First-principles data

crystal & symmetry & case & method & remark & V/N [Å³ per atom] & measured \\
\hline
orthorhombic Y$_8$P$_4$TeSe$_3$ & Imm2 & - & DFT (PBEsol) & - & 23 & - \\
RuPd2Pt6 & Immm & - & DFT (PBEsol) & - & 15 & - \\
hexagonal Au$_5$Zn & P-62m & - & OFR2 & - & 17 & - \\
Hf3Ta3Si4 & Amm2 & - & PET-OMat-S (machine-learned potential) & - & 17 & - \\
rhombohedral LiNaPb$_2$Cl$_6$ & R3 & R3 atomic arrangement with 25% mixed pairs & DFT (PBEsol) & - & 27 & - \\
tetragonal NiCu$_4$ & P4$_2$/m & - & DFT (r2SCAN) & - & 11 & - \\
alpha-NiMoO$_4$ & - & (100) biaxial strain, ε = +0.8% & SevenNet-l3i5 (machine-learned potential) & - & 13 & - \\
orthorhombic BeCd$_3$SeTe$_3$ & Amm2 & - & DFT (r2SCAN) & - & 30 & - \\
hexagonal Mn$_3$Ga & P6$_3$/mmc & - & DFT (PBEsol) & not the ground state & 11 & - \\
monoclinic Cr$_6$In$_6$P$_2$N & C2/m & - & DFT (r2SCAN) & - & 18 & - \\
gamma-TeO$_2$ & P2$_1$2$_1$2$_1$ & - & DFT (r2SCAN) & - & 16 & volume = 15.23 Å³/atom (diffraction) \\
Mo & Im-3m & +1.2% uniaxial strain along [001] & SG4 & - & 15 & unstrained Mo (Im-3m): volume = 15.59 Å³/atom (diffraction) \\
tetragonal La$_2$CuAu$_3$Sn$_4$ & P-4m2 & (110) biaxial strain, ε = -1.6% & MACE-MPA-0 (machine-learned potential) & - & 24 & - \\
monoclinic In$_2$Ti$_2$O$_7$ & C2/m & - & SCAN+rVV10 & - & 14 & - \\
monoclinic InSb$_2$Se$_4$ & C2/m & C2/m atomic arrangement with 47% mixed pairs & r²SCAN+D3(BJ) & - & 27 & - \\
rhombohedral In$_4$GaP$_5$ & R-3m & - & DFT (r2SCAN) & - & 20 & - \\
hexagonal SrCo$_2$Al$_9$ & P6/mmm & - & BEEF-vdW & - & 18 & - \\
trigonal Nb$_{10}$Pb$_7$ & P-31m & (0001) biaxial strain, ε = -0.8% & hybrid DFT (HSE06) & - & 21 & - \\
monoclinic SrN & C2/m & - & DFT (PBEsol) & - & 21 & - \\
trigonal Sc$_3$TiAl$_2$O$_9$ & P-3m1 & - & MACE-MPA-0 (machine-learned potential) & - & 10 & - \\
rhombohedral NaZn$_4$As$_3$ & R-3m & uniaxial strain ∥ [11-20]: -0.8% & hybrid DFT (HSE06) & - & 20 & unstrained NaZn4As3 (R-3m): volume = 20.61 Å³/atom (200 K, diffraction) \\
orthorhombic NiCu$_2$ & Cmcm & - & r²SCAN-L & - & 11 & - \\
cubic KSrHfNbO$_6$ & F-43m & - & B1WC & - & 13 & - \\
rhombohedral Sc$_2$InGa$_2$N$_5$ & R3m & external pressure of 3 GPa & MACE-MPA-0 (machine-learned potential) & - & 11 & - \\
monoclinic ZnBi$_2$O$_6$ & C2 & - & PET-MAD-S 1.6 (machine-learned potential) & - & 13 & - \\
tetragonal MnFeNi$_6$ & P4/mmm & - & DFT (PBEsol) & - & 11 & - \\
triclinic SbI$_3$Cl$_8$ & P-1 & - & PET-OMat-S+D3(BJ) (machine-learned potential) & - & 32 & volume = 31.29 Å³/atom (diffraction) \\
cubic CuAlC$_4$N$_4$ & P-43m & - & DFT (PBEsol) & - & 20 & - \\
Nb3VS8 & P-6m2 & - & rVV10 & - & 19 & - \\
hexagonal Co$_6$HfGe$_4$ & P-6m2 & - & DFT (PBEsol) & - & 12 & - \\
monoclinic CoPtSi$_2$ & P2$_1$ & - & DFT (r2SCAN) & - & 13 & - \\
tetragonal ScCo$_2$Sn & P4/mmm & P4/mmm atomic arrangement with 33% mixed pairs & DFT-LDA & doubtful & 14 & ScCo2Sn (Fm-3m): volume = 14.81 Å³/atom (diffraction) \\